[r2SCAN+rVV10] Ag2Ir5 (space group I4/mmm), keeping the Ag2Cu5 lattice: density of states within about 0.2 eV of the Fermi level = 0.704 states/eV per atom
[r²SCAN] BaAgBr6 (space group C2/m): volume = 31.6 Å³ per atom
[PET-MAD-S 1.6 (machine-learned potential)] HfZrAg (space group Immm): formation energy = -0.10 eV per atom
[MACE-MPA-0 (machine-learned potential)] Cd3HfRh8 (space group P3m1): formation energy = -0.20 eV per atom
[r2SCAN+rVV10] SnMo2Se2Te4 (space group P3m1): volume = 26.6 Å³ per atom
[PBEsol] Pt4PdNi7 (space group P-1): magnetic moment = 0.54 μB per atom
[HISS+SOC] InAsS4 (space group I-4): bulk modulus = 18 GPa
[PET-MAD-S 1.6 (machine-learned potential)] Hf2VC2N (space group Imm2): volume = 11.1 Å³ per atom
[N12-SX] Xe (space group Fm-3m): calculated smallest direct gap = 7.239 eV; vs experiment: Xe (solid, Fm-3m): band gap 9.33 eV
[LDA] ordered Zr0.5Ti0.5O2 (space group I-4m2) (remark: doubtful: it includes the strain energy of another functional's geometry): formation energy = -3.63 eV per atom; vs experiment: ZrTiO4 (orthorhombic alpha-PbO2 type, disordered, Pbcn): formation enthalpy -2015 kJ/mol (powder, 298 K, oxide-melt solution calorimetry with tabulated oxide enthalpies)
[SevenNet-0 (machine-learned potential)] CrSn2 (space group Fddd): volume = 19.9 Å³ per atom; vs experiment: volume 19.68 Å³/atom (diffraction)
[PBEsol] ScAl6GaN8 (space group P3m1): elastic constant C33 = 332.9 GPa, elastic constant C44 = 68.79 GPa, Poisson's ratio (Hill average) = 0.293, longitudinal speed of sound in a polycrystal = 9.241 km/s, transverse speed of sound in a polycrystal = 5.004 km/s, elastic Debye temperature = 747.1 K
[LDA] CoPd2 (space group Immm), ↑↓↑↓ spin order: magnetic moment = 0.00 μB per atom
[HSE06] KSeO4 (space group P-1), uniaxial [100] strain of +1.5%: lattice constant a = 5.479 Å, lattice constant b = 6.234 Å, lattice constant c = 6.924 Å, density = 2.750 g/cm³, mean distance to the nearest neighbour = 1.769 Å, shortest distance from O to its first shell of neighbours = 1.447 Å
[r²SCAN] VSi (space group P213): lattice constant a = 4.711 Å, density = 5.020 g/cm³, mean distance to the nearest neighbour = 2.376 Å
[r²SCAN] Sr3LaRuZnO8 (space group Amm2), (100) in-plane biaxial strain of -1.6%: calculated band gap = 1.17 eV
[GFN1-xTB (tight binding)] SiSn (space group P63mc): volume = 27.5 Å³ per atom
[LDA+U] Rb2FeF5 (space group P4/mmm), uniaxial [001] strain of +3%: largest spin moment on one atom = 4.293 μB; vs experiment: unstrained Rb2FeF5 (Pnma): ordered moment 3.5 μB (for Fe, 0 K, neutron diffraction)
[HSE06@PBE] LaYTa2O8 (space group C2): calculated smallest direct gap = 6.110 eV
[SevenNet-0 (machine-learned potential)] Co6AgCu (space group C2/m): bulk modulus = 180 GPa
[PBEsol] Sc4CSeS2 (space group Cccm): longitudinal speed of sound in a polycrystal = 6.952 km/s, transverse speed of sound in a polycrystal = 4.118 km/s, elastic Debye temperature = 531.0 K
[LDA] RuNiCu (space group Imm2): density of states within about 0.2 eV of the Fermi level = 1.435 states/eV per atom, mean Fermi velocity = 2.138 10⁵ m/s
[r²SCAN] V2GaSi (space group P63/mmc): volume = 15.0 Å³ per atom
[HSE06] SbP3 (space group R3): calculated band gap = 1.38 eV